Simulation summary

alpha-Zn₃P₂ (P4₂/nmc)
functional: HSEsol
average volume per atom: 18 Å3/atom
experiment: volume = 18.59 Å³/atom (diffraction)

alpha′-NaV₂O₅
functional: RPBE
average volume per atom: 14 Å3/atom
experiment: volume = 12.25 Å³/atom (295 K, diffraction)

CaC2-type BaC₂
functional: PBE0
average volume per atom: 23 Å3/atom

Pb₃Bi(PO₄)₃ (Cc)
functional: r2SCAN+rVV10
average volume per atom: 15 Å3/atom